Al4SbAs3 (space group P-43m) by PBEsol+D3(BJ) => average electron effective mass 0.17 mₑ
Sn$_{3}$PbSe$_{8}$ (space group Cmmm) by DFT-PBEsol => N(E) within ~0.4 eV of E$_{F}$ 0.502 states/eV per atom
CaF2-type In$_{2}$Pt by DFT-PBE => mass density 10.37 g/cc, average nearest-neighbour interatomic distance 2.806 Å, lattice parameter a 6.479 Å, In-site bond length averaged over the 4 nearest neighbours 2.806 Å [expt.: density = 10.94 g/cm³ (damiaoite, given as specific gravity), a = 6.353 Å (fluorite)]
PdNb2S4Se2, sheet by DFT-PBE => average nearest-neighbour interatomic distance 2.448 Å, height difference Δz between the highest and lowest atoms 3.650 Å, lattice parameter a 3.310 Å, unit-cell edge length b 18.61 Å, Nb-site bond length averaged over the 7 nearest neighbours 2.574 Å
K$_{6}$CTe (space group P$\bar{6}$m2) by DFT-PBEsol => ΔE$_{f}$ 0.30 eV per atom
Zr$_{2}$PbCaO$_{6}$ (space group Amm2) by DFT-PBEsol => atomic volume 13.8 A^3/atom
AuTh$_{2}$ (space group I4/mcm) by DFT-r2SCAN (remark: without LO-TO splitting) => highest phonon wavenumber at q = 0 (without LO–TO splitting) 117 cm-1
MoWO$_{4}$ (space group P$\bar{3}$m1) by PBE+D3(BJ) => average electron effective mass 0.65 mₑ
beta-Si$_{3}$N$_{4}$, +1% uniaxial strain parallel to [0001] by GFN1-xTB (tight binding) => E$_{strain}$ 1.128 meV/atom, stress along the uniaxial loading direction (positive for tension) 3.182 GPa
NiCo$_{3}$Si$_{4}$ (space group R3), biaxially strained by -1% in the (11$\bar{2}$0) plane by DFT-PBEsol => N(E) within ~0.2 eV of E$_{F}$ 0.382 states/eV per atom, E$_{strain}$ 3.007 meV/atom, mean in-plane normal stress in the tension-positive convention -4.437 GPa
Sn$_{2}$V (space group P6$_{4}$22), +3.6% uniaxial strain parallel to [0001] by PET-OMat-S (machine-learned potential) => atomic volume 20.1 A^3/atom [expt.: unstrained Sn2V (Fddd): volume = 20.24 Å³/atom (diffraction)]
Ga4N3Sb (space group P3m1) by GFN1-xTB (tight binding) => atomic volume 15.9 A^3/atom
Sc2BAlN4 (space group P4/mmm) by DFT-PBEsol => atomic volume 9.6 A^3/atom
Si2CO6 (space group C2) by DFT-PBE (remark: doubtful: it includes the strain energy of another functional's geometry) => ΔE$_{f}$ -2.04 eV per atom
AlAs, biaxially strained by +1% in the (111) plane by DFT-PBEsol => computed bandgap energy 1.28 eV [expt.: unstrained AlAs (F-43m): band gap = 2.16 eV]
Ge3Sn3N8 (space group Pm) by DFT-PBEsol => Sn-site bond length averaged over the 4 nearest neighbours 2.029 Å